Crystal & Symmetry & System & Theory & Theoretical band gap Eg [eV] & measured \\
\hline
Hf2ZrTiSe8 & P2/m & 2D sheet, 1-layer & HISS+SOC & 1.01 & - \\
CaIrSn & - & thin (100)-oriented layer, ~11 Å thick, indexed on the ordered crystal's axes & rMS-RPBEl & 0.00 & - \\
LaY4Al2 & - & thin (11-20)-oriented layer, thickness t ≈ 8 Å (ordered-cell indices), Cd substitution at the outermost Al sites & HSE12 & 0.00 & - \\
Ti2V3C4 & C2/m & (001) surface, 19.0 Å slab & DFT-PBEsol & 0.00 & - \\
Y4In3GaAl8 & I4/mmm & - & HSEsol & 0.00 & - \\
Sc3Cu4Si2 & P-62m & - & vdW-DF2 & 0.00 & - \\
V3Cr2Al2 & R-3m & - & DFT-PBEsol & 0.00 & - \\
Fr2Te3 & Cmc21 & (110) surface, 20.8 Å slab & DFT-PBEsol & 0.63 & - \\
YCuOSe & P4/nmm & (100) surface, 9.6 Å slab & HISS & 1.98 & bulk YCuOSe (tetragonal, P4/nmm): optical gap 2.58 eV (powder, direct, diffuse reflection) \\
RhAuCuZn & F-43m & - & DFT-HSE06 & 0.00 & - \\
La2IrGe & - & (100) film, about 11 Å thick (on the ordered crystal's own axes) & DFT-PBEsol & 0.00 & - \\
Rh3Pt & P4/mmm & (110) surface, 7.6 Å slab & TASK & 0.00 & - \\
CaSnF6 & Fm-3m & (001) surface, 12.7 Å slab & DFT-HSE06 & 7.36 & - \\
CrSi & P4/nmm & - & DFT-HSE06 & 0.00 & CrSi (P213): band gap 0 eV (metallic, no gap) \\
Mg3S2Se & Immm & (100) surface, 5.6 Å slab & DFT-HSE06 & 1.43 & - \\
MoAl2 & Cmcm & - & SCAN+rVV10 & 0.00 & MoAl2 (phase not stated): band gap 0 eV (metallic, no gap) \\
Y2MnGa3 & P63/mmc & - & PBEsol+DMFT & 0.00 & - \\
Mg2CdZnSe4 & I-42m & (100) surface, 11.8 Å slab & DFT-HSE06 & 1.53 & - \\
CeY3S6 & P21/m & (010) surface, 5.9 Å slab & DFT-HSE06 & 2.33 & - \\
Hf4TaNbSe6Te6 & P1 & - & rev-vdW-DF2 & 0.00 & - \\
ZrSe2Br2 & P-1 & sheet, 2 layers & DFT-r2SCAN & 1.62 & - \\
Y2RhAl4Ge2 & I4/mmm & (100) surface, 4.2 Å slab & DFT-r2SCAN & 0.00 & - \\
Ni3Ge & I4/mmm & (100) surface, 5.4 Å slab & DFT-HSE06 & 0.00 & - \\
In2SbSe & C2/m & - & DFT-HSE06 & 0.00 & - \\
Ba2MoO4 & I4/mmm & (001) surface, 6.7 Å slab & DFT-HSE06 & 0.00 & - \\
Sc6SeS5 & C2/m & (010) surface, 16.5 Å slab & DFT-PBEsol & 0.00 & - \\
zinc-blende ScN & - & - & LAK & 2.97 & ScN (Fm-3m): band gap 0.9 eV \\
Pd5Al6 & C2/m & (010) surface, 12.6 Å slab & r²SCAN+rVV10 & 0.00 & - \\
SiP & R3m & 2D sheet, 2-layer slab & PBEsol+D3(BJ) & 0.52 & bulk SiP (Cmc21): band gap 1.71 eV \\
ordered Mg0.5Zn0.5O & P-4m2 & (100) surface, 11.3 Å slab & DFT-HSE06 & 3.50 & Mg0.5Zn0.5O (alloy, P63mc): band gap 4.5 eV (film) \\
KSrSb & P63/mmc & - & HISS & 1.32 & - \\
InAl4AsSbP3 & Cm & - & r²SCANh & 1.66 & - \\